DFT results

## Ba₂HgGe in Fm3̄m
r²SCAN+rVV10 results
average volume per atom: 33.5 Å³ per atom

## VRh₂Zn in I4/mmm
r²SCAN results
average volume per atom: 13.4 Å³ per atom

## KPrP₄O₁₂ in P2₁
r²SCAN results
average volume per atom: 13.9 Å³ per atom
experiment: volume 13.73 Å³/atom (296 K, diffraction)

## KSb(BO3)2 in R-3c
r²SCAN results
average volume per atom: 12.6 Å³ per atom
experiment: KSb(BO3)2 (Cc): volume 12.15 Å³/atom (293 K, diffraction)

## EuPdGaSn in Cmc2₁
r²SCAN results
average volume per atom: 22.0 Å³ per atom

## LuPtGe in Pnma
r²SCAN results
average volume per atom: 18.5 Å³ per atom

## AgZnVO₄ in Pc
r²SCAN results
average volume per atom: 15.1 Å³ per atom

## K3CuO3 in Cmcm
r²SCAN results
average volume per atom: 18.9 Å³ per atom

## Ra₃FeRuO₇ in I4mm
r²SCAN results
average volume per atom: 15.5 Å³ per atom

## BaLu₂ThO₆ in Pmc2₁
HSE06 results
average volume per atom: 15.0 Å³ per atom

## CuNi₂(HPO₄)₂(OH)₂ in P2₁/c
r²SCAN results
average volume per atom: 9.4 Å³ per atom

## LaMn2Pt3 in Cmmm
r²SCAN results
average volume per atom: 18.5 Å³ per atom